Calculated properties

Crystal & Space group & Case & Functional & Remark & Result & lab value \\
\hline
CuInNa$_{2}$P$_{2}$ & P-4m2 & (001) surface, 7.1 Å film & DFT-PBE & - & ionization potential 2.23 eV & - \\
CoRh & R-3m & (10-11) surface, 4.5 Å film & DFT-PBEsol & - & electron work function 4.97 eV & - \\
AlAs$_{2}$In$_{2}$Sb & P3m1 & - & DFT-PBEsol & - & bulk modulus K 54 GPa & - \\
BrCl$_{5}$Na$_{6}$ & P2/m & point defect V$_{Na}^{0}$ (site 4 of 4), 24-atom cell, from the pure elements & SevenNet-0 (machine-learned potential) & - & ΔE$_{f}$ 3.51 eV & - \\
GeN$_{2}$OSi & P2$_{1}$ & - & MACE-MPA-0 (machine-learned potential) & - & average volume per atom 13.2 Å^3/atom & - \\
B$_{6}$Ba$_{2}$MgO$_{12}$ & R-3 & point defect K$_{Ba}$, 1 in 4 & DFT-PBE & - & net spin magnetic moment per cell 0.996 μB; max. atomic spin moment m$_{s}$ 0.131 μB & - \\
PbS & P63mc & - & DFT-r2SCAN & - & lattice parameter a 4.113 Å; cell parameter along the c axis 7.582 Å; mass density 7.155 g/cm³; average nearest-neighbour interatomic distance 2.836 Å; shortest interatomic distance 2.836 Å & PbS (Fm-3m): density 7.5 g/cm³ (300 K) \\
Ru & - & (0001) film, about 9 Å thick & DFT-PBE & - & lattice parameter a 2.721 Å; average nearest-neighbour interatomic distance 2.604 Å; distance between the outermost atomic planes 6.310 Å & - \\
SeTe$_{3}$W$_{2}$ & Pm & 2D sheet, 2 layers & PBE+D3(BJ) & doubtful & electronic DOS in a window of about ±0.2 eV centered on the Fermi energy 0.171 states/eV per atom & - \\
CaSb$_{2}$ (calcium diantimonide) & Cmcm & (100) surface, 11.4 Å film & DFT-PBE & - & electron work function 3.73 eV & - \\
As$_{3}$Ga$_{2}$In & Imm2 & (100) surface, 10.2 Å film & DFT-PBEsol & - & surface energy 0.62 J m-2 & - \\
SrCl$_{2}$ (strontium dichloride) & Pnnm & (100) surface, 13.2 Å film & DFT-r2SCAN & - & surface energy 0.29 J m-2 & - \\
bcc tantalum metal & - & (001) surface, 13.3 Å film & DFT-PBEsol & doubtful: it includes the strain energy of another functional's geometry & surface energy 2.73 J m-2 & Ta (bcc, Im-3m): mean surface energy 2.9 J/m² (value for 0 K) \\
AlCdIn$_{2}$Ni$_{4}$Zr$_{2}$ & Amm2 & - & DFT-PBEsol & - & computed band gap 0.00 eV & - \\
W (wolfram) & Im-3m & (110) surface, 8.9 Å film & DFT-PBEsol & - & average nearest-neighbour interatomic distance 2.672 Å; film thickness (nucleus to nucleus) 6.554 Å; shortest interatomic distance 2.672 Å & - \\
Ge$_{7}$Si$_{4}$Sn & P3m1 & - & DFT-PBEsol & - & lattice parameter a 4.006 Å; cell parameter along the c axis 19.68 Å & - \\
Al$_{3}$GeHf$_{8}$ & P422 & - & DFT-PBEsol & - & electronic DOS in a window of about ±0.4 eV centered on the Fermi energy 0.839 states/eV per atom & - \\
NbMoCr2Al2C2 & P3m1 & neutral Mo vacancy, 32-atom cell, from the pure elements & DFT-r2SCAN & doubtful: it includes the strain energy of another functional's geometry & ΔE$_{f}$ 1.85 eV & - \\
MnS (manganese monosulfide) & Fm-3m & (110) surface, 6.8 Å film & DFT-PBEsol & - & electronic DOS in a window of about ±0.2 eV centered on the Fermi energy 0.747 states/eV per atom; spin polarization P close to the Fermi level -45.27 %; max. atomic spin moment m$_{s}$ 3.936 μB & - \\
monoclinic gallium(II) telluride & C2/m & 2D sheet, 2 layers & PBE+D4 & doubtful: the k-mesh, or the interpolation on it, may be too coarse & ionization potential 4.41 eV & GaTe (C2/m): ionisation energy 4.95 eV \\
ZnSiN$_{2}$ (zinc silicon nitride) & P3m1 & - & DFT-PBE & - & electron effective mass 0.24 mₑ & - \\
Si$_{3}$Sn & P-4m2 & - & GFN1-xTB (tight binding) & - & ΔE$_{mix}$ vs. Fd-3m Si and Fd-3m Sn 77.98 meV/atom & - \\
Cl$_{3}$IK$_{4}$ & Pm-3m & - & DFT-PBEsol & - & aggregate compressional wave velocity V$_{P}$ 3.393 km s⁻¹; shear sound speed (polycrystalline) 1.892 km s⁻¹; θ$_{D}$^el 193.0 K & - \\
CaCu$_{4}$Li & Cmmm & under +0.5% of biaxial strain in the (100) plane ({11-20} on the underlying hexagonal axes) & DFT-r2SCAN & - & electronic DOS in a window of about ±0.4 eV centered on the Fermi energy 0.370 states/eV per atom & - \\
wurtzite gallium(III) nitride & - & (10-10) surface, 13.8 Å film & DFT-PBE & - & EA 4.03 eV & electron affinity 4.06 eV ((10-10) face, scanning tunnelling spectroscopy in vacuum) \\
pyrite-type rhodium ditelluride & - & - & DFT-PBEsol & - & electronic DOS in a window of about ±0.4 eV centered on the Fermi energy 0.621 states/eV per atom & - \\
TaNbO5 & Pm & - & DFT-PBE & - & computed largest energy gap near the Fermi level 1.657 eV; computed energy gap between occupied and unoccupied states 1.657 eV & - \\
Al$_{2}$GaInSb$_{4}$ & P3m1 & point defect V$_{In}^{0}$, 32-atom cell & DFT-PBEsol & - & average nearest-neighbor outward relaxation at the defect site -0.453 Å; displacement d$_{max}$ of the most displaced host atom 0.499 Å & - \\
NbSe2 & P63/mmc & neutral Se vacancy, 24-atom cell & PBE+D3(BJ) & - & average nearest-neighbor outward relaxation at the defect site 0.183 Å; displacement d$_{max}$ of the most displaced host atom 0.396 Å & - \\
beta-GaInO$_{3}$ & - & (100) surface, 12.7 Å film & DFT-PBEsol & - & computed band gap 1.78 eV & bulk GaInO3 (β-Ga2O3 type, C2/m): band gap 3.3 eV (approximate) \\
CuSSeZn & P3m1 & (11-20) surface, 7.6 Å film & PBE+D4 & - & electronic DOS in a window of about ±0.2 eV centered on the Fermi energy 0.486 states/eV per atom & - \\
tetrataenite (FeNi) & - & (110) surface, 8.7 Å film & DFT-PBEsol & - & surface energy 2.74 J m-2 & - \\